nickel(II) tungstate (P2/c) was studied in r2SCAN+U, where its volume equals 10.7 Å³/atom. Experimentally, NiWO4 (P2/c) has a volume of 10.65 Å³/atom (diffraction).
Within DFT (r2SCAN), ferroelectric lithium tantalate (remark: without LO-TO splitting) is found to have a highest zone-center phonon of 917 cm-1.